formula	symmetry	experiment	theory	cell volume per atom [Å3/atom]
ScInGaAlO6	Cm	-	MACE-MPA-0 (machine-learned potential)	12
zincblende AlAs	#216	volume 22.67 Å³/atom (diffraction)	r²SCAN	23
zinc tin arsenide ZnSnAs₂	#156	ZnSnAs2 (I-42d): volume 25.04 Å³/atom (diffraction)	GGA-PBE	26
magnesium cadmium oxide MgCd₅O₆	#157	-	GGA-PBEsol	15
cubic K3Bi	Fm-3m	K3Bi (P63/mmc): volume 45.17 Å³/atom (diffraction)	GGA-PBE	42
cubic LaAlO3	Pm-3m	volume 11.11 Å³/atom (diffraction)	GGA-PBE	11
gamma-TiCu	P4/nmm	volume 14.22 Å³/atom (diffraction)	vdW-DF-cx	14
intermetallic MoMn	#65	-	PET-OMat-S (machine-learned potential)	14